{"formula": "Na2LiTaNb2O6", "sg": "#160", "xc": "HSE", "calculated smallest direct gap [eV]": 0.21}
{"formula": "MgAlAsSe", "sg": "Pmm2", "xc": "HSE", "calculated smallest direct gap [eV]": 2.35, "calculated Eg^SOC [eV]": 2.28, "crystal density [g/cm^3]": 3.47, "formation energy with respect to competing phases [meV atom⁻¹]": 25}
{"formula": "CaGe3Se4", "sg": "#160", "xc": "B3LYP", "calculated smallest direct gap [eV]": 2.18, "crystal density [g/cm^3]": 4.24}
{"formula": "Sr2Mg(BO3)2", "sg": "R-3m", "xc": "r2SCAN+rVV10", "calculated smallest direct gap [eV]": 5.21, "observed": "Sr2Mg(BO3)2 (C2/m): optical gap 7.21 eV (single crystal, UV cut-off edge in transmission)"}
{"formula": "titanium niobium oxide", "sg": "#1", "xc": "HSE", "calculated smallest direct gap [eV]": 3.71, "calculated Eg^SOC [eV]": 3.70, "crystal density [g/cm^3]": 4.35, "formation energy with respect to competing phases [meV atom⁻¹]": 4, "observed": "TiNb2O7 (monoclinic, C2/m): density 4.34 g/cm³"}
{"formula": "alpha-germanium telluride", "xc": "HSE", "calculated smallest direct gap [eV]": 0.97}
{"formula": "monoclinic calcium gallate", "xc": "HSE", "calculated smallest direct gap [eV]": 4.88, "calculated Eg^SOC [eV]": 4.88}
{"formula": "Pt2GeP2S", "sg": "Pca21", "xc": "HSE", "calculated smallest direct gap [eV]": 1.50, "crystal density [g/cm^3]": 9.56, "formation energy with respect to competing phases [meV atom⁻¹]": 27}
{"formula": "Ag2Mg2CdTe4", "sg": "C2/m", "xc": "HSE", "calculated smallest direct gap [eV]": 1.00}
{"formula": "TiAuAl", "sg": "#216", "xc": "HSE", "calculated smallest direct gap [eV]": 1.23}
{"formula": "Ag2ZnSnO4", "sg": "#13", "xc": "HSE", "calculated smallest direct gap [eV]": 1.73, "crystal density [g/cm^3]": 7.10}
{"formula": "Ag2BeGeTe4", "sg": "#82", "xc": "r²SCAN", "calculated smallest direct gap [eV]": 0.72}
{"formula": "ZnGa4Se5", "sg": "#164", "xc": "HSE06+D3", "calculated smallest direct gap [eV]": 1.55, "calculated Eg^SOC [eV]": 1.52, "crystal density [g/cm^3]": 5.23, "formation energy with respect to competing phases [meV atom⁻¹]": 47}
{"formula": "HfZr2O3", "sg": "#189", "xc": "HSE", "calculated smallest direct gap [eV]": 0.41}
{"formula": "Ba3Ir2O9", "sg": "P63/mmc", "xc": "HSE", "calculated smallest direct gap [eV]": 2.19, "crystal density [g/cm^3]": 7.61, "formation energy with respect to competing phases [meV atom⁻¹]": -16}
{"formula": "2H-tungsten disulfide", "sg": "#194", "xc": "HSE", "calculated smallest direct gap [eV]": 2.30, "observed": "smallest direct gap 1.97 eV (roughly, as the A exciton's energy, at an unstated temperature, by spectroscopic ellipsometry, on exfoliated multilayer flakes)"}